With N12, we obtain for CuTaO3 [R-3c] an atomic volume of 11 Å3/atom. Calculations on Mo2IrRh [P4/mmm] (+0.8% biaxial strain in the (001) plane) with PBEsol yield an atomic volume of 15 Å3/atom. Calculations on tetragonal MnCo₅Pt₂ intermetallic [I4/mmm] with PBEsol yield an atomic volume of 12 Å3/atom. With MS-PBEl, we obtain for tetragonal Sc₂CoAg intermetallic [P4/mmm] an atomic volume of 18 Å3/atom. Calculations on thortveitite-type In₂Si₂O₇ with r²SCAN+D4 yield an atomic volume of 12 Å3/atom. Measurements on In2Si2O7 (C2/m) find a volume of 11.89 Å³/atom (300 K, diffraction). Calculations on cubic AlAs with r²SCAN+D3(BJ) yield an atomic volume of 23 Å3/atom. Measurements on AlAs (F-43m) find a volume of 22.67 Å³/atom (diffraction). With SCAN+rVV10, we obtain for CaC₂-II an atomic volume of 16 Å3/atom. Experimentally, CaC2 (P-1) has a volume of 16.32 Å³/atom (diffraction). Calculations on orthorhombic calcium gallium aluminum sulfide CaGaAlS₄ [Cmcm] with r²SCAN yield an atomic volume of 23 Å3/atom. With rigid-ion Morse (force field), we obtain for 2H delafossite CuAlO₂ (biaxially strained by -1.2% in the (11-20) plane) an atomic volume of 10 Å3/atom. When unstrained CuAlO2 (P63/mmc) is measured, the volume is 9.99 Å³/atom (diffraction). With r²SCAN, we obtain for cubic Pd₃In intermetallic [Pm-3m] an atomic volume of 16 Å3/atom. Calculations on MgSiO3 [C2/m] with PBEsol yield an atomic volume of 10 Å3/atom. Experimentally, MgSiO3 (Pbca) has a volume of 10.43 Å³/atom (diffraction). Calculations on NbSnS2Se2 [P-6m2] with LDA yield an atomic volume of 20 Å3/atom. Calculations on orthorhombic Sn₄PbS₂Se₃ [Imm2] with HISS yield an atomic volume of 27 Å3/atom. Calculations on TiAs2O6F2 [P-3m1] with rVV10 yield an atomic volume of 14 Å3/atom. Calculations on tetragonal ReAlPb intermetallic [I4mm] with WC yield an atomic volume of 17 Å3/atom. Calculations on trigonal Sc₃As₂S [P-3m1] with HSE06 yield an atomic volume of 19 Å3/atom. With r²SCAN-L, we obtain for monoclinic tantalum selenide Ta₂Se₃ [P2₁/m] (biaxially strained by -3% in the (010) plane) an atomic volume of 20 Å3/atom. Calculations on alpha-VIr [Cmmm] (-2.4% uniaxial strain along [010]) with PET-OMat-S (machine-learned potential) yield an atomic volume of 14 Å3/atom. In the lab, unstrained VIr (Cmmm) shows a volume of 13.67 Å³/atom (diffraction). With PBEsol, we obtain for monoclinic barium molybdenum oxide BaMoO₄ [P2₁/m] an atomic volume of 17 Å3/atom. When BaMoO4 (I41/a) is measured, the volume is 16.67 Å³/atom (298 K, diffraction). With PET-MAD-S 1.6 (machine-learned potential), we obtain for tetragonal calcium silver nitride CaAgN [P4₂/mmc] an atomic volume of 17 Å3/atom. Calculations on tetragonal Sr₂Li₂SSeF₂ [P4mm] with TPSS yield an atomic volume of 18 Å3/atom. With r²SCAN, we obtain for hexagonal sodium scandium oxide NaScO₂ [P6₃/mmc] an atomic volume of 12 Å3/atom. Experiment gives NaScO2 (R-3m) a volume of 11.77 Å³/atom (diffraction). With PET-OMat-S (machine-learned potential), we obtain for WHfTiO6 [P1] an atomic volume of 21 Å3/atom. Calculations on orthorhombic MoIr₂ intermetallic [Cmcm] with r²SCAN yield an atomic volume of 15 Å3/atom. Calculations on trigonal sodium magnesium gold fluoride NaMgAuF₆ [P312] with HSE06 yield an atomic volume of 14 Å3/atom. With PBEsol, we obtain for Rb2TeBr5Cl [I4] an atomic volume of 34 Å3/atom. Calculations on BaCaPd [P21/m] with LDA yield an atomic volume of 34 Å3/atom. With HSE06, we obtain for MgLa2 [Cmcm] (+0.5% biaxial strain in the (001) plane) an atomic volume of 35 Å3/atom. Calculations on orthorhombic Sr₂Ca₂AsS₂Cl [Imm2] with r²SCAN yield an atomic volume of 27 Å3/atom. Calculations on monoclinic ZrTiAu₂Al₂ intermetallic [C2/m] with PET-OMat-S (machine-learned potential) yield an atomic volume of 18 Å3/atom. Calculations on Zr2PdBi3 [P-4m2] with r²SCAN yield an atomic volume of 24 Å3/atom. Calculations on rhombohedral Ga₄Te₂SeS [R3m] with PET-MAD-S 1.6+D3(BJ) (machine-learned potential) yield an atomic volume of 26 Å3/atom.